Benchmark for TlC3ON3 (C2/c)

Volume: calculated: r2SCAN meta-GGA 15.96 Å³/atom | experiment: 16.21 Å³/atom (293 K, diffraction)